DFT results

orthorhombic PdNiTi<sub>2</sub> (Pmmn, orthorhombic) / r2SCAN meta-GGA / maximum magnetic moment on an individual atom: 0.26 Bohr magnetons / magnetic polarization J: 0.13 T / absolute DOS spin polarization at E<sub>F</sub>: 5 % / energy gain of the FM state over the most stable alternative spin configuration: 0.0 meV per magnetic atom
monoclinic FeMnLa<sub>2</sub>O<sub>6</sub> (P2<sub>1</sub>/c, monoclinic) / r2SCAN+U / maximum magnetic moment on an individual atom: 3.92 Bohr magnetons / magnetic polarization J: 0.00 T / energy gain of the FM state over the most stable alternative spin configuration: -72 meV per magnetic atom
triclinic AgHgSe<sub>2</sub>O<sub>8</sub> (P-1, triclinic) / r2SCAN meta-GGA / maximum magnetic moment on an individual atom: 0.44 Bohr magnetons / magnetic polarization J: 0.00 T / energy gain of the FM state over the most stable alternative spin configuration: -55.1 meV per magnetic atom
orthorhombic Mo<sub>2</sub>Ti<sub>3</sub>S<sub>2</sub> (Imm2, orthorhombic) / r2SCAN meta-GGA (remark: the magnetic order is undecided) / maximum magnetic moment on an individual atom: 0.20 Bohr magnetons / magnetic polarization J: 0.07 T / absolute DOS spin polarization at E<sub>F</sub>: 10 % / energy gain of the FM state over the most stable alternative spin configuration: 0.0 meV per magnetic atom
Co2N (Pnnm) / r2SCAN meta-GGA / maximum magnetic moment on an individual atom: 1.10 Bohr magnetons / magnetic polarization J: 0.00 T / absolute DOS spin polarization at E<sub>F</sub>: 0.0 % / energy gain of the FM state over the most stable alternative spin configuration: -28 meV per magnetic atom
cubic Co<sub>2</sub>FeMn (Fm-3m, cubic) / r2SCAN meta-GGA / maximum magnetic moment on an individual atom: 3.15 Bohr magnetons / magnetic polarization J: 2.31 T / absolute DOS spin polarization at E<sub>F</sub>: 21 % / energy gain of the FM state over the most stable alternative spin configuration: 260 meV per magnetic atom
hexagonal Zn<sub>2</sub>Fe<sub>3</sub>Ti<sub>2</sub> (P6/mmm, hexagonal) / DFT (PBE) / maximum magnetic moment on an individual atom: 1.82 Bohr magnetons / magnetic polarization J: 0.31 T / absolute DOS spin polarization at E<sub>F</sub>: 9 %
monoclinic CrMn<sub>3</sub>O<sub>8</sub> (P2/m, monoclinic) / r2SCAN+U / maximum magnetic moment on an individual atom: 2.60 Bohr magnetons / magnetic polarization J: 0.49 T / energy gain of the FM state over the most stable alternative spin configuration: -20 meV per magnetic atom
cubic MoNaCs<sub>2</sub>F<sub>6</sub> (Fm-3m, cubic) / DFT (PBEsol) / maximum magnetic moment on an individual atom: 1.64 Bohr magnetons / magnetic polarization J: 0.00 T / energy gain of the FM state over the most stable alternative spin configuration: -1 meV per magnetic atom
rhombohedral CoZnSe<sub>2</sub> (R3m, rhombohedral) / r2SCAN+rVV10 / maximum magnetic moment on an individual atom: 2.31 Bohr magnetons / magnetic polarization J: 0.00 T / energy gain of the FM state over the most stable alternative spin configuration: -122 meV per magnetic atom
Ca2PdWO6 (P21/c) / r2SCAN meta-GGA / maximum magnetic moment on an individual atom: 1.22 Bohr magnetons / magnetic polarization J: 0.00 T / energy gain of the FM state over the most stable alternative spin configuration: -68 meV per magnetic atom
Cu2(SO4)3 (R-3) / r2SCAN meta-GGA / maximum magnetic moment on an individual atom: 1.04 Bohr magnetons / magnetic polarization J: 0.23 T / energy gain of the FM state over the most stable alternative spin configuration: 8 meV per magnetic atom
tetragonal Mn<sub>2</sub>GdGeSi (I4mm, tetragonal) / r2SCAN meta-GGA / maximum magnetic moment on an individual atom: 7.08 Bohr magnetons / magnetic polarization J: 0.95 T / absolute DOS spin polarization at E<sub>F</sub>: 3 %; vs lab value: Mn2GdGeSi (alloy, tetragonal ThCr2Si2-type, I4/mmm): saturation moment per atom = 0.98 μB (5 K, vibrating sample magnetometry)
tetragonal Mg<sub>2</sub>PuSi<sub>2</sub> (I4/mmm, tetragonal) / DFT (PBE) / maximum magnetic moment on an individual atom: 5.16 Bohr magnetons / magnetic polarization J: 0.00 T / absolute DOS spin polarization at E<sub>F</sub>: 0.0 % / energy gain of the FM state over the most stable alternative spin configuration: -9 meV per magnetic atom
tetragonal NiBa<sub>8</sub> (I-4m2, tetragonal) / r2SCAN meta-GGA / maximum magnetic moment on an individual atom: 0.16 Bohr magnetons / magnetic polarization J: 0.01 T / absolute DOS spin polarization at E<sub>F</sub>: 10 % / energy gain of the FM state over the most stable alternative spin configuration: 78 meV per magnetic atom
LiNiCl3 (Fddd) / r2SCAN+U / maximum magnetic moment on an individual atom: 1.68 Bohr magnetons / magnetic polarization J: 0.24 T / energy gain of the FM state over the most stable alternative spin configuration: 1.9 meV per magnetic atom